Calculated properties

With DFT (PBE), we obtain for a nanosheet of ordered W₀.₅Mo₀.₅Te₂ (remark: without LO-TO splitting) a highest zone-center phonon frequency of 276 cm⁻¹.
With PBE+U, we obtain for As₄Eu₃Pd₄ (#47) a formation energy of -0.90 eV per atom.
With MACE-MPA-0 (machine-learned potential), we obtain for PbWO5 (Amm2) a volume of 15.7 Å³ per atom.
Calculations on Cu₇Mo₆ (#166) with MACE-MPA-0 (machine-learned potential) yield a lowest optical phonon at the zone centre (negative if imaginary) of 76.90 cm⁻¹.
With DFT (PBE), we obtain for ordered LiIn₀.₇₅Ga₀.₂₅Se₂ (#160) a lattice constant a of 8.367 Å, a lattice constant c of 20.84 Å, a density of 4.234 g/cm³, a mean distance to the nearest neighbour of 2.491 Å, a shortest distance from Ga to its first shell of neighbours of 2.328 Å and a longest distance from Ga to its first shell of neighbours of 2.573 Å.
With PBE+D3(BJ), we obtain for Be₃CS (#156) a static dielectric constant of 14.8.
Calculations on C3Si (P-4m2) with DFT (PBEsol) yield a volume of 7.9 Å³ per atom.
With revTPSS, we obtain for NiPtSi (#156) a density of states within about 0.2 eV of the Fermi level of 0.396 states/eV per atom.
With PW91, we obtain for ordered W₀.₅Mo₀.₅ (#65) (-1.5% (010) biaxial strain) (remark: doubtful) an energy relative to the unstrained cell of 10.78 meV/atom.
With DFT (PBEsol), we obtain for B-tantalum pentoxide (#15) a theoretical band gap of 3.09 eV. In the lab, Ta2O5 (phase not stated) shows a band gap of 3.9 eV.
Calculations on As₇Ga₃In₄ (#160) with MACE-MPA-0 (machine-learned potential) yield a formation energy of -0.26 eV per atom.
Calculations on γ-silicon nitride with DFT (PBE) yield a theoretical band gap of 3.40 eV. When it is measured, the band gap is 4.8 eV (cubic spinel, powder, soft X-ray absorption and emission spectroscopy).
Calculations on rock-salt HfN (Fm-3m) with PET-MAD-S 1.6 (machine-learned potential) yield a volume of 11.6 Å³ per atom. Experiment gives it a volume of 11.53 Å³/atom (diffraction).
Calculations on BN₂Sc (#8) with DFT-LDA yield a density of states within about 0.4 eV of the Fermi level of 0.109 states/eV per atom.
Calculations on B4 magnesium selenide with HSE06@PBE yield a theoretical band gap of 3.57 eV. Measurements on MgSe (zinc blende, F-43m) find a band gap of 4.05 eV (300 K).
Calculations on F₆InY (#123) (+0.75% (110) biaxial strain) with r2SCAN meta-GGA yield a strain normal to the (110) plane of -0.747 %.
Calculations on AuCuSn₂ (#44) with SevenNet-0 (machine-learned potential) yield a shear modulus (Hill average) of 10.60 GPa, a Young's modulus (Hill average) of 30.33 GPa, a Poisson's ratio (Hill average) of 0.431, a longitudinal speed of sound in a polycrystal of 3.020 km/s, a transverse speed of sound in a polycrystal of 1.052 km/s and an elastic Debye temperature of 127.8 K.
Calculations on BaLa₃SSb₃ (#187) (P = 1.5 GPa) with PET-OMat-S (machine-learned potential) yield a volume of 38.6 Å³ per atom.
Calculations on CSi₅ (#119) (ε_[001] = +2%, uniaxial) with r2SCAN meta-GGA yield a volume of 16.6 Å³ per atom.
With AM05, we obtain for InLiSe (#123) an elastic constant C13 of -2.63 GPa, an elastic constant C33 of 117.7 GPa and an elastic constant C44 of 4.49 GPa.
Calculations on AlGa₄N₆Y (#156) with DFT (PBE) yield a lattice constant a of 3.284 Å, a lattice constant c of 16.15 Å, a density of 5.269 g/cm³ and a mean distance to the nearest neighbour of 1.980 Å.
With r2SCAN meta-GGA, we obtain for PdSi₃Ti₂V₂ (#6) a density of states within about 0.2 eV of the Fermi level of 0.688 states/eV per atom.
Calculations on brookite (titanium dioxide) (ε_[001] = -3%, uniaxial) with GFN1-xTB (tight binding) yield an energy relative to the unstrained cell of 5.608 meV/atom and a uniaxial stress, positive in tension of -6.313 GPa.
Calculations on Cl₂CsIn (#63) with r2SCAN meta-GGA yield a theoretical smallest direct gap of 1.748 eV.